Computed values

DFT (PBE) run on LaCoO3 (Imma), -4.5% biaxial strain in the (010) plane, other dimensions held finished: net magnetic moment = 0.0 μB/atom; vs experiment: LaCoO3 (phase not stated): saturation moment per atom = 0.14 μB (film, 10 K, epitaxially strained on LSAT(111))
DFT (PBE) run on PtCoAl2 (P4/mmm) finished: net magnetic moment = 0.2 μB/atom
DFT (LDA) run on VS2, sheet, -2.4% biaxial strain in its plane (remark: doubtful) finished: net magnetic moment = 0.0 μB/atom
DFT (PBEsol) run on nickel bromide (NiBr2), atomically thin sheet, -2% in-plane uniaxial strain perpendicular to the shortest lattice vector finished: net magnetic moment = 0.7 μB/atom
rSCAN run on Fe7CoPdNi5 (P4mm), -1.5% biaxial strain in the (001) plane finished: net magnetic moment = 1.8 μB/atom
DFT (r2SCAN) run on orthorhombic sodium nickel fluoride (Na2NiF4) (Pbam, no. 55) finished: net magnetic moment = 0.3 μB/atom
DFT (PBE) run on VO (I-4m2), on the lattice of FeO finished: net magnetic moment = 0.0 μB/atom
LAK run on Heusler FeCo2Si finished: net magnetic moment = 1.5 μB/atom; vs experiment: saturation moment per atom = 1.492 μB (L2_1 Heusler, 5 K, SQUID magnetometry)